Computed values

CuNiAgIn2 (space group #8)
functional: PET-OMat-S (machine-learned potential)
volume: 18.1 Å³ per atom

half-Heusler TiRhBi
functional: vdW-DF
volume: 21.8 Å³ per atom

CdMg2Zn2S2Te3 (space group #8)
functional: SOGGA
volume: 26.7 Å³ per atom

fluorite-type lanthanum dihydride (space group #225)
functional: DFT-r2SCAN
volume: 15.2 Å³ per atom
expt.: volume 15.09 Å³/atom (diffraction)

Ni2Cu3 (space group #12)
functional: SG4
volume: 10.9 Å³ per atom

CdZn3Se3Te (space group Pmm2), -1.2% uniaxial strain along [010]
functional: r2SCAN-L
volume: 25.7 Å³ per atom

half-Heusler TiCoAs, at a pressure of 4 GPa
functional: SCAN
volume: 13.9 Å³ per atom

Cr2Mn3Al (space group #123), at a pressure of 5 GPa
functional: PET-OMat-S (machine-learned potential)
volume: 11.2 Å³ per atom

Sb2Se2BrCl (space group #6)
functional: DFT (LDA)
volume: 27.2 Å³ per atom

HfPbGe2O8 (space group #47)
functional: r2SCAN+rVV10
volume: 11.2 Å³ per atom

HgZn8 (space group #139)
functional: DFT-r2SCAN
volume: 15.3 Å³ per atom

In3GaP3As (space group #38), (001) plane strained biaxially by +1%
functional: DFT-PBEsol
volume: 24.9 Å³ per atom

In5NP4 (space group #160), -3% [0001] uniaxial strain
functional: GFN1-xTB (tight binding)
volume: 24.5 Å³ per atom

indium monotelluride (space group #160)
functional: HSE06+D3(BJ)
volume: 33.6 Å³ per atom
expt.: InTe (Fm-3m): volume 29.22 Å³/atom (diffraction)

MgBi2O6 (space group #162)
functional: PET-OMAD-S (machine-learned potential)
volume: 12.9 Å³ per atom

LaCu2InO4 (space group #164)
functional: vdW-DF-C09
volume: 16.1 Å³ per atom

RbSrCaO6I (space group #146), at a pressure of 2.5 GPa
functional: rev-vdW-DF2
volume: 16.3 Å³ per atom

CaFeOS (space group #4), (100) plane strained biaxially by +1.2%
functional: PET-OMat-S+D3(BJ) (machine-learned potential)
volume: 18.3 Å³ per atom
expt.: unstrained CaFeOS (P63mc): volume 17.29 Å³/atom (293 K, diffraction)

TaRhCu4 (space group #216)
functional: DFT-PBEsol
volume: 12.4 Å³ per atom

RuGa2 (space group #70), at a pressure of 3 GPa
functional: DFT (LDA)
volume: 13.3 Å³ per atom

α-silver gallium oxide (space group #166)
functional: PET-OMAD-S+D3(BJ) (machine-learned potential)
volume: 11.7 Å³ per atom
expt.: AgGaO2 (Pna21): volume 13.59 Å³/atom (293 K, diffraction)

Ba2GaO3Cl (space group #129)
functional: r2SCAN+D3(BJ)
volume: 17.5 Å³ per atom

LiTiRhPb (space group #216)
functional: DFT-PBEsol
volume: 15.7 Å³ per atom

CsCl-type PdIn, +2.25% [111] uniaxial strain
functional: SOGGA
volume: 17.1 Å³ per atom

RhAg (space group #164)
functional: MACE-MPA-0 (machine-learned potential)
volume: 16.0 Å³ per atom

AlB2-type NbB2 (space group P6/mmm)
functional: DFT-HSE06
volume: 9.1 Å³ per atom

Pt2Pd3 (space group #139), (110) plane strained biaxially by +1%
functional: DFT-HSE06
volume: 15.0 Å³ per atom

Ta2NbC2Si (space group #107)
functional: MACE-MPA-0 (machine-learned potential)
volume: 14.0 Å³ per atom

Ag3Al5 (space group #35)
functional: PET-MAD-S 1.6 (machine-learned potential)
volume: 16.3 Å³ per atom

ScSb2 (space group #140)
functional: HSEsol
volume: 23.9 Å³ per atom

TaRu2Co (space group P4/mmm)
functional: PET-OMat-S (machine-learned potential)
volume: 13.9 Å³ per atom

tin disulfide (space group #58)
functional: DFT (LDA)
volume: 23.2 Å³ per atom